Q: What does DFT (PBEsol) give for intermetallic RuNi$_{4}$Al$_{5}$ (P4/mmm)?
A: The ΔH$_{f}$ is -0.67 eV atom⁻¹.

Task: estimate the SCAN0 result for magnesium hafnium oxide (Mg$_{2}$HfO$_{4}$) (Imma).
Answer: computed band gap 6.99 eV

Q: What does DFT-LDA give for intermetallic NbCu (Cmcm) (keeping the NbIr lattice)?
A: The density of states N(E) averaged over approximately E$_{F}$ ± 0.2 eV is 1.011 states/eV per atom and the Fermi velocity averaged over the Fermi surface is 2.598 10⁵ m/s.

Task: estimate the WC result for LaTaSbO (P4/nmm).
Answer: density of states N(E) averaged over approximately E$_{F}$ ± 0.2 eV 0.594 states/eV per atom

Q: What does DFT (PBEsol) give for hcp Cd (P63/mmc) (at 6 GPa) (remark: doubtful: the k-mesh, or the interpolation on it, may be too coarse)?
A: The volume is 19.1 Å³ per atom.
As measured, Cd (P63/mmc) at ambient pressure has a volume of 21.59 Å³/atom (diffraction).

Q: What does HSE06 hybrid DFT give for ordered Mo$_{0.75}$W$_{0.25}$O$_{2}$ (Pm-3m) (remark: doubtful: the cell and its end members may not have kept one structure)?
A: The MoO$_{2}$–WO$_{2}$ mixing energy (Fm-3m endmembers as reference) is -106.4 meV/atom.

Task: estimate the r2SCAN+D3(BJ) result for WV$_{2}$S$_{2}$Se$_{4}$ (Cm) (keeping the WMo$_{2}$S$_{2}$Se$_{4}$ lattice).
Answer: lowest zone-center optical phonon frequency (negative if imaginary) 82.74 cm^-1

Task: estimate the HSE12s result for Na4Au2PSb (Amm2).
Answer: volume 24.0 Å³ per atom

Q: What does r2SCAN meta-GGA give for ordered In$_{0.25}$Ga$_{0.25}$Al$_{0.5}$N (I-42m) (under biaxial strain of +2.4% in the (001) plane)?
A: The computed band gap is 2.33 eV.

Task: estimate the r2SCAN meta-GGA result for AuMgCu2 (P4/mmm) (on the lattice of AuAgCu2).
Answer: density of states N(E) averaged over approximately E$_{F}$ ± 0.2 eV 0.306 states/eV per atom, Fermi velocity averaged over the Fermi surface 9.922 10⁵ m/s, direction-averaged Drude plasma frequency 8.365 eV, intraband plasma frequency ω$_{p}$ (E ∥ ab) 8.461 eV, c-axis Drude plasma frequency 8.169 eV and mean ρ$_{0}$ × λ over crystal directions 7.976 10⁻¹⁶ Ω m²

Q: What does HLE16 give for calcium phosphide (CaP$_{4}$) (P2$_{1}$/c)?
A: The electron effective mass is 1.55 m0.

Q: What does PET-OMat-S (machine-learned potential) give for intermetallic Rh$_{3}$PtGa$_{2}$ (P-3m1)?
A: The ΔH$_{f}$ is -0.43 eV atom⁻¹.

Q: What does SCAN+rVV10 give for beryllium cadmium telluride (Be$_{3}$CdTe$_{4}$) (P-43m)?
A: The volume is 25.2 Å³ per atom.

Q: What does r2SCAN meta-GGA give for intermetallic Al$_{3}$Zn$_{2}$Sn (P4/mmm)?
A: The computed band gap is 0.00 eV.

Q: What does DFT-LDA give for ordered In$_{0.6}$Ga$_{0.4}$P$_{0.8}$Sb$_{0.2}$ (Cm) ([100], [010] shear strain component = +2.25%)?
A: The elastic strain energy is 1.120 meV/atom and the shear stress σ$_{s}$ is 0.656 GPa.

Task: estimate the HSE06 hybrid DFT result for calcium rhodium nitride (CaRhN) (P4$_{2}$/mmc).
Answer: density of states N(E) averaged over approximately E$_{F}$ ± 0.4 eV 0.294 states/eV per atom

Q: What does r2SCAN meta-GGA give for strontium silver lead germanide (SrAg$_{2}$PbGe) (Imm2)?
A: The density of states N(E) averaged over approximately E$_{F}$ ± 0.2 eV is 0.294 states/eV per atom.

Q: What does DFT (PBEsol) give for intermetallic LaZnIn$_{2}$ (P4/mmm)?
A: The ΔH$_{f}$ is -0.37 eV atom⁻¹.

Q: What does PET-MAD-S 1.6 (machine-learned potential) give for vanadium phosphide (VP) (P6$_{3}$/mmc) (input structure: wurtzite (B4))?
A: The relative energy E$_{rel}$ vs. the NiAs-type polymorph is 357.3 meV/atom.

Task: estimate the r2SCAN meta-GGA result for intermetallic SrIn$_{5}$ (P6/mmm).
Answer: computed band gap 0.00 eV

Q: What does PET-OMat-S (machine-learned potential) give for intermetallic Ni$_{2}$Ga$_{2}$Sn (P-3m1)?
A: The ΔH$_{f}$ is -0.26 eV atom⁻¹.

Q: What does mBEEF give for rhombohedral BaTiO$_{3}$?
A: The computed minimum direct energy gap is 3.494 eV.
In the lab, BaTiO3 (tetragonal, P4mm) shows a smallest direct gap of 3.13 eV (single crystal, 298 K, from k^2 extrapolation, optical absorption edge).

Task: estimate the r2SCAN meta-GGA result for 1T-PdSe$_{2}$.
Answer: unit cell dimension a 3.758 angstrom, lattice constant c 5.032 angstrom, crystal density 7.133 g/cm³, average nearest-neighbor distance 2.527 angstrom, minimum first-shell distance around Pd 2.527 angstrom and maximum distance from Pd to its first-shell neighbors 2.527 angstrom
In the lab, PdSe2 (distorted pyrite-type orthorhombic, Pbca) shows a density of 6.77 g/cm³.

Q: What does r2SCAN+rVV10 give for Ga$_{5}$N$_{4}$As (Imm2) (keeping the Al$_{5}$N$_{4}$As lattice)?
A: The computed band gap is 0.00 eV.

Q: What does r2SCAN meta-GGA give for intermetallic VCr (Pm-3m)?
A: The bulk modulus is 240 GPa.

Q: What does SevenNet-0+D3(BJ) (machine-learned potential) give for Na$_{3}$ScP$_{2}$O$_{8}$ (C2/m)?
A: The ΔH$_{f}$ is -2.64 eV atom⁻¹.

Q: What does HSE06 hybrid DFT give for zircon-type HfSiO$_{4}$ ([001] axis strained uniaxially by +1%)?
A: The computed minimum direct energy gap is 7.632 eV, the elastic strain energy is 1.348 meV/atom and the uniaxial normal stress (compression negative) is 3.972 GPa.

Q: What does DFT-LDA give for barium gold oxide (BaAuO$_{2}$) (P6$_{3}$/mmc) ([0001], [11-20] shear strain component = +2.25%)?
A: The density of states N(E) averaged over approximately E$_{F}$ ± 0.2 eV is 1.508 states/eV per atom.

Task: estimate the r2SCAN meta-GGA result for MgHgS2 (P3m1).
Answer: crystal density 4.927 g/cm³, average nearest-neighbor distance 2.493 angstrom, unit cell dimension a 4.111 angstrom, lattice constant c 13.31 angstrom and average of the 4 shortest interatomic distances from the Mg site 2.472 angstrom

Task: estimate the r2SCAN meta-GGA result for intermetallic Y$_{2}$ScCu (P4mm) (remark: doubtful).
Answer: phonon resistivity ρ$_{ph}$ perpendicular to c at T = 300 K 94.32 μΩ·cm, ρ$_{ph}$(300 K) along c 306.4 μΩ·cm, dimensionless electron–phonon coupling λ$_{el}$-ph 1.084 and mean free path of electrons at 300 K 1.283 nm

Q: What does r2SCAN+SOC give for titanium tantalum niobium carbide (TiTa$_{2}$Nb$_{3}$C$_{3}$) (R3)?
A: The density of states N(E) averaged over approximately E$_{F}$ ± 0.2 eV is 0.528 states/eV per atom.

Q: What does r2SCAN meta-GGA give for GeSi2 (Imma) (-1% uniaxial strain along [010])?
A: The elastic strain energy is 1.135 meV/atom and the uniaxial normal stress (compression negative) is -1.685 GPa.